NbMo<sub>3</sub> (No. 65) | DFT (PBE) | B<sub>0</sub> 236 GPa
Ti<sub>2</sub>HfCN<sub>2</sub> (No. 139), ε = -4.5% along [001], all other strain components zero | MACE-MPA-0 (machine-learned potential) | strain energy E<sub>s</sub> 45.01 meV atom⁻¹ | uniaxial normal stress (compression negative) -32.79 GPa
ferruccite (NaBF4) (Cmcm), +0.5% biaxial strain in the (100) plane | HSE06@PBE | calculated minimum direct band gap 10.52 eV
NaSn<sub>3</sub> (No. 221), fixed NaPb<sub>3</sub> cell | DFT (PBEsol) | Poisson's ratio (Voigt–Reuss–Hill average) 0.342 | isotropic aggregate V<sub>P</sub> 2.609 km s⁻¹ | v<sub>t</sub> (polycrystal) 1.277 km s⁻¹ | Debye temperature Θ<sub>D</sub> from the average sound velocity 139.8 K
zinc-blende BP | GW (G0W0@LDA) | calculated E<sub>gap</sub> 2.04 eV; vs expt.: band gap = 2.0 eV (zinc blende)
WS<sub>2</sub>, 2D sheet | DFT (PBEsol) | in-plane ⟨Y<sub>2D</sub>⟩ 148.1 N/m
Ca<sub>2</sub>Cr<sub>2</sub>O<sub>5</sub> (No. 55), under biaxial strain of -1% in the (001) plane | r2SCAN meta-GGA (remark: not the ground state) | magnetization M 0.67 Bohr magnetons per atom
Pt<sub>2</sub>Al<sub>3</sub> (No. 164) | AM05 | E<sub>f</sub> -0.97 eV/atom; vs expt.: formation enthalpy = -475 kJ/mol, or -0.9846 eV/atom (quoted from the de Boer and Pretorius compilations)